compound, space group, case, theory, remark, result, observed
V2MgO6, "C2/m, monoclinic", -, WC, -, calculated bandgap 2.51 eV, -
La3O2S, "P-3m1, trigonal", at the lattice parameters of La3N2S, hybrid DFT (HSE06), -, calculated bandgap 0.00 eV, -
Be5Pt, F-43m, +2.25% shear strain between [001] and [110], DFT-PBEsol, without LO-TO splitting, highest Γ-point phonon frequency 891 cm⁻¹, -
NiB, "I41/amd, tetragonal", -, TPSS, -, heat of formation -0.26 eV atom⁻¹, NiB (Cmcm): formation enthalpy = -46 kJ/mol (quoted from thermochemical reference data)